DFT results

compound, space group, case, method, remark, result, experiment
orthorhombic NbTa2HfC4, Cmmm, -, PET-OMat-S (machine-learned potential), -, volume 12 Å³/atom, -
tetragonal Cu2CN2, I4/mmm, -0.75% biaxial strain parallel to (100), DFT (r2SCAN), -, volume 12 Å³/atom, -
Pb2ZrTiO6, P4/mmm, at 1.5 GPa, DFT-PBE, -, hole mass (harmonic mean over directions) 0.413 m_e, -
tetragonal copper mercury iodide, -, -, DFT-PBEsol, -, elastic constant C33 25.02 GPa; elastic constant C44 11.11 GPa; Poisson's ratio (Hill average) 0.302; longitudinal speed of sound in a polycrystal 2.325 km/s; transverse speed of sound in a polycrystal 1.239 km/s; elastic Debye temperature 130.4 K, -
monoclinic Ti4S7Te, Pm, -, PBE+D3(BJ), -, shortest distance from Ti to its first shell of neighbours 2.339 Å; longest distance from Ti to its first shell of neighbours 2.487 Å, -
orthorhombic Zr2CaSrO6, Imm2, -, HSE06@PBE, -, calculated band gap 5.6 eV, -
monoclinic Sn4S5Se3, Cm, uniaxially strained by +1.6% along [100], HSE06@PBE, -, calculated smallest direct gap 1.180 eV, "unstrained SnS1.25Se0.75 (alloy, P-3m1): optical gap = 1.71 eV (300 K, piezoreflectance)"
rock-salt YN, Fm-3m, -, DFT (LDA), doubtful: the gap is so narrow that the bands may be crossed or inverted, calculated band gap 0.1 eV, band gap = 1.5 eV
rock-salt HfC, Fm-3m, -, DFT-PBEsol, -, bulk modulus 255 GPa, bulk modulus = 241 GPa (298 K)
CoCl2, C2/m, -, optB86b-vdW, -, net moment 0.0 μB/atom, -
tetragonal Ni9Fe2Mn, P4/mmm, -1% biaxial strain parallel to (001), MACE-MPA-0 (machine-learned potential), -, volume 11 Å³/atom, -
β-germanium nitride, -, "+2.4% biaxial strain parallel to (0001), zero out-of-plane strain", DFT-PBEsol, -, "mean in-plane stress, positive in tension 10.03 GPa", -
NbSi3C4, P3m1, -, DFT (r2SCAN), -, lowest optical phonon at the zone centre (negative if imaginary) 80.73 cm⁻¹, -
orthorhombic NbTaN2, Pmm2, -, PET-MAD-S 1.6 (machine-learned potential), -, energy relative to the P-6m2 order with 25% unlike pairs -1.536 meV/atom, -
tetragonal PbZnSc2, P4/mmm, "uniaxially strained by +4.5% along [100], zero transverse strain", DFT-PBEsol, -, lowest optical phonon at the zone centre (negative if imaginary) 79.17 cm⁻¹, -
monoclinic GaInO3, C2/m, at 16 GPa, DFT-PBEsol, -, volume 10 Å³/atom, GaInO3 (P63/mmc) at ambient pressure: volume = 11.42 Å³/atom (diffraction)
cubic perovskite calcium titanate, -, -, GW (G0W0@PBE), -, calculated smallest direct gap 3.840 eV, "CaTiO3 (orthorhombic perovskite, Pnma): smallest direct gap = 3.5 eV (Gamma-Gamma, approximate)"
orthorhombic GeSi2, Imm2, -0.8% biaxial strain parallel to (001), DFT (r2SCAN), -, "energy relative to the unstrained cell 1.519 meV/atom; mean in-plane stress, positive in tension -1.392 GPa", -
W2IrNi, Pmmm, -, DFT (r2SCAN), -, energy of formation -0.1 eV/atom, -
monoclinic PtCrTe4, P2/m, at 8 GPa, hybrid DFT (HSE06), -, net moment 0.5 μB/atom, -
MgCd2ZnO4, P3m1, -, DFT-PBEsol, -, elastic constant C44 19.01 GPa, -
trigonal NiPt2Fe, P3m1, -, DFT (r2SCAN), -, density of states within about 0.2 eV of the Fermi level 0.933 states/eV per atom; mean Fermi velocity 3.630 10⁵ m/s; spin polarisation near the Fermi level -59.27 %; largest spin moment on one atom 3.095 μB, -
orthorhombic Al3Ni3Zr2Y, Imm2, -1.2% biaxial strain parallel to (001), DFT-PBE, -, calculated band gap 0.0 eV, -
orthorhombic HfZr3O8, Pmm2, uniaxially strained by +0.75% along [100], DFT-PBEsol, -, longest distance from Hf to its first shell of neighbours 2.068 Å; mean transverse strain -0.249 %, -
hexagonal Zr3C2, P63/mmc, -, DFT-PBE, -, lowest optical phonon at the zone centre (negative if imaginary) -26.28 cm⁻¹, -
hexagonal GaBNP, P-6m2, -, PBE+D3, -, calculated band gap 0.5 eV, -
spinel In2MnO4, -, +0.75% biaxial strain parallel to (001), PET-OMat-S (machine-learned potential), without LO-TO splitting, top optical phonon 548 cm-1, -
Ni20B6Sn3, Fm-3m, "+3% uniaxial strain along [111], other dimensions held", DFT (r2SCAN), -, mean distance to the nearest neighbour 2.151 Å; shortest distance from Ni to its first shell of neighbours 2.075 Å; longest distance from Ni to its first shell of neighbours 2.165 Å, -
BaFe2N2O8, P1, -, PBE+U, -, net moment 0.6 μB/atom, -
orthorhombic Sn4CdSSe4, Imm2, cell parameters taken from CdZn4SSe4, DFT-PBE, -, calculated band gap 0.0 eV, -
LaYO3, C2/m, -3% biaxial strain in the (001) plane, DFT-PBEsol, -, "hole mass (harmonic mean over directions) 1.845 m_e; energy relative to the unstrained cell 23.79 meV/atom; mean in-plane stress, positive in tension -8.724 GPa", -
rhombohedral InCuCl4, R-3m, -, DFT-PBEsol, doubtful, lattice constant c 16.69 Å, -